First-principles data

Crystal; Space group; Case; Theory; Remark; Result; measured
strontium gadolinium molybdenum oxide (Sr2GdMoO6); P2_1/c; -; HSE06; -; calculated energy gap 1.10 eV; -
β-potassium silanide; Pnma; -; HSE06; -; calculated energy gap 3.24 eV; -
Ca3Si4; P63/m; (12-31) surface; r²SCAN; may be polar; surface energy 1.02 J m⁻²; -
TaVMo; Imma; -; r²SCAN; -; bulk modulus B 231 GPa; -
Sb3AsS6; Pmc21; -; diffusion Monte Carlo on cohesion (with LDA's fixed nodes, against r²SCAN+rVV10); -; DMC correction to E_coh -0.33 eV/atom; -
La6UO12; R-3; -; HSE06; -; volume per atom 16.5 Å3/atom; volume 16.62 Å³/atom (diffraction)
TiGeO3; R-3; -; r²SCAN+U+rVV10; -; "volumetric mass density 4.05 g/cc; energy above the lowest-energy combination of other phases 119 meV per atom"; -
SnZnCu2TeSe3; Cm; -; HSEsol; -; net spin moment 0.00 μB/atom; -
MgPd; P4/mmm; -; r²SCAN; -; "volumetric mass density 6.93 g/cc; cohesive energy 3.62 eV/atom; density of states at the Fermi level 0.323 per eV per atom"; -
half-Heusler SnCoTa; F-43m; -; r²SCAN; -; "G-modulus 96 GPa; Young's modulus 243 GPa"; -
Hf2N (dihafnium nitride); P4_2/mnm; -; the RPA on formation and cohesion (on r²SCAN's orbitals); -; "E_coh (RPA) 7.04 eV/atom; formation energy E_f at the RPA level -1.22 eV/atom"; -
hafnium titanium nitride (HfTiN); Cmmm; -; r²SCAN; -; volume per atom 13.8 Å3/atom; -